First-principles data

| crystal | symmetry | system | experiment | theory | remark | result |
|---|---|---|---|---|---|---|
| Bi4Y5Te | I4/m, #87 | (110)-oriented surface, 13.9 Å thin film | - | DFT-r2SCAN | - | average DOS within approximately ±0.2 eV of the Fermi level 0.254 states/eV per atom |
| CoRu5Nb4 | C2/m, #12 | (100)-oriented surface, 13.3 Å thin film | - | DFT-r2SCAN | - | mean distance to the closest neighbouring atom 2.557 Å; film thickness measured between the outermost atomic centers 11.89 Å; minimum distance between any two atoms 2.489 Å |
| NbTaGa2Sr2O10 | P-1, #2 | - | - | DFT-r2SCAN | - | hole eff. mass (directional harmonic avg.) 2.612 mₑ; median ħω of optical transitions 8.515 eV; formation energy referenced to the C2/c phases of SrGaTaO5 and SrGaNbO5 0.114 meV atom⁻¹ |
| Sc3In2AlN6 | P2/m | C substituting for N (next to 4 In and 2 Sc), 16.7% C | - | DFT-r2SCAN | - | lattice constant a 5.565 Å; cell length b 3.152 Å; cell parameter along the c axis 7.884 Å; mean dopant-site bond length (CN = 6) 2.312 Å; volume change per atom 1.907 % |
| Sr2PtZn | P21/m | (010) surface, 4.4 Å film | - | DFT-HSE06 | doubtful: it includes the strain energy of another functional's geometry | specific surface energy 0.5 J/m² |
| La2Pd4P3 | I-4m2 | - | - | DFT-PBEsol | - | average DOS within approximately ±0.2 eV of the Fermi level 0.212 states/eV per atom; VRH shear modulus G 52.80 GPa; aggregate Young's modulus Y (VRH) 140.4 GPa; C11 222.7 GPa; C12 87.63 GPa; C13 95.51 GPa |
| Mo2VNb3Si2 | Pmm2, #25 | - | - | DFT-PBEsol | - | v_L (polycrystal) 6.880 km s⁻¹; polycrystalline shear wave velocity 3.843 km s⁻¹; Debye temperature Θ_D from the average sound velocity 516.9 K |
| Sc3NO3 | P21/m, #11 | chlorine at the oxygen position (site 3 of 3), substituted fraction x = 1/12 | - | SevenNet-l3i5 (machine-learned potential) | - | ΔE_sub 4.0 eV |
| FeCl4 | Cmmm, #65 | neutral vacant chlorine site (1-fold site), 40-atom host supercell, Fe-rich regime | - | SevenNet-l3i5 (machine-learned potential) | doubtful: it includes the strain energy of another functional's geometry | defect formation energy -0.5 eV |
| SrRuFeO6 | P312 | (11-20) surface, 10.1 Å film | - | DFT-PBEsol | doubtful: the cell isn't fully relaxed | valence band maximum below the vacuum level 5.5 eV |
| Hf2ZnIn | P4/mmm | (110) surface, 8.5 Å film | - | DFT-PBEsol | - | specific surface energy 1.6 J/m² |
| FeSb2O6 | P42/mnm, #136 | neutral vacant oxygen site (site 1 of 2), calculated in a cell of 36 atoms | - | r2SCAN+rVV10 | - | average DOS within approximately ±0.4 eV of the Fermi level 0.180 states/eV per atom; spin polarisation near the Fermi level -68.09 %; total spin moment m_s of the cell 17.21 Bohr magnetons; maximum local spin moment 3.787 Bohr magnetons |
| Sr5Se4Te | I4/m, #87 | (001)-oriented surface, 12.6 Å thin film | - | DFT-HSE06 | - | valence band maximum below the vacuum level 5.1 eV |
| Ga4N3As | Cm, #8 | - | - | r2SCAN+SOC | doubtful: it includes the strain energy of another functional's geometry | ΔH_f -0.3 eV atom⁻¹ |
| RuMg2H6 | Fm-3m, #225 | (111)-oriented surface, 11.4 Å thin film | - | SCAN | - | valence band maximum below the vacuum level 5.6 eV |
| Si8C2Sn3Ge3 | C2, #5 | - | - | DFT-HSE06 | doubtful: it includes the strain energy of another functional's geometry | ΔH_f 0.3 eV atom⁻¹ |
| Pd5Ag | Cmmm | (010) surface, 5.9 Å film | - | rev-vdW-DF2 | doubtful | average DOS within approximately ±0.2 eV of the Fermi level 1.567 states/eV per atom |
| BaPb3 | R-3m | - | band gap = 0 eV (a metal, no gap) | HSE12s | - | calculated electronic band gap 0.0 eV |
| V2Ti2N | P4/mmm, #123 | - | - | DFT-r2SCAN | - | average DOS within approximately ±0.4 eV of the Fermi level 0.832 states/eV per atom; VRH shear modulus G 88.14 GPa; aggregate Young's modulus Y (VRH) 230.7 GPa; ν_VRH 0.309; v_L (polycrystal) 7.723 km s⁻¹; polycrystalline shear wave velocity 4.062 km s⁻¹ |
| NbScMg2O6 | R3, #146 | chlorine at the oxygen position (site 1 of 2), substituted fraction x = 1/24 | - | MS0 | - | total spin moment m_s of the cell 1 Bohr magnetons; maximum local spin moment 0.714 Bohr magnetons |
| MnNb4Ta3 | P4/mmm, #123 | (110)-oriented surface, 6.8 Å thin film | - | HISS | doubtful: the cells may be in different spin or electronic states, so their differences needn't come from the stated change | magnetization M 0.3 Bohr magnetons per atom |
| Hf2AsP | R-3m, #166 | - | - | OFR2 | - | average DOS within approximately ±0.2 eV of the Fermi level 0.397 states/eV per atom; Fermi velocity averaged over the Fermi surface 5.710 10⁵ m/s |
| ZnMo2 | P-3m1, #164 | (10-10)-oriented surface, 19.1 Å thin film | - | MS1 | - | calculated electronic band gap 0.0 eV |
| CoFe6Mn | I4/mmm, #139 | neutral vacant iron site (next to 2 Co, 4 Fe and 2 Mn), calculated in a cell of 32 atoms | - | DFT-r2SCAN | - | average DOS within approximately ±0.4 eV of the Fermi level 0.666 states/eV per atom; spin polarisation near the Fermi level -55.99 %; total spin moment m_s of the cell 83.35 Bohr magnetons; maximum local spin moment 3.604 Bohr magnetons |
| β-Ge3N4 | P63/m, #176 | zinc at the germanium position, substituted fraction x = 1/18 | - | MACE-MPA-0 (machine-learned potential) | - | ΔE_sub 2.1 eV |
| In2AuPdZr2Mg2 | P-4m2, #115 | - | - | SOGGA | - | optical reflectivity at a wavelength of 589 nm 45.85 %; real refractive index (589 nm) 3.099; extinction coefficient κ (λ = 589 nm) 2.468; real refractive index (193 nm) 1.207; extinction coefficient κ (λ = 193 nm) 2.470 |
| Sn2HfSiO8 | Immm, #71 | (010)-oriented surface, 9.8 Å thin film | - | DFT (LDA) | - | valence band maximum below the vacuum level 6.9 eV |
| KCsSiH6 | F-43m, #216 | - | - | DFT-r2SCAN | - | lattice constant a 8.226 Å |
| IrO2 | P42/mnm, #136 | - | band gap = 0 eV (rutile, metallic, no gap) | vdW-DF-C09 | - | calculated electronic band gap 0.0 eV |
| Ga2Li2Se3S | C2, #5 | - | - | DFT-PBEsol | - | volume 22 A^3/atom |
| WNbSi3C5 | P3m1, #156 | nitrogen at the carbon position (site 4 of 5), substituted fraction x = 1/20 | - | DFT-PBEsol | - | average DOS within approximately ±0.4 eV of the Fermi level 0.320 states/eV per atom |
| 6H-SiC | P63mc | Mg substituting for Si (site 3 of 3), 1 in 24 | - | PET-OMat-S (machine-learned potential) | - | ΔE_sub 3.9 eV |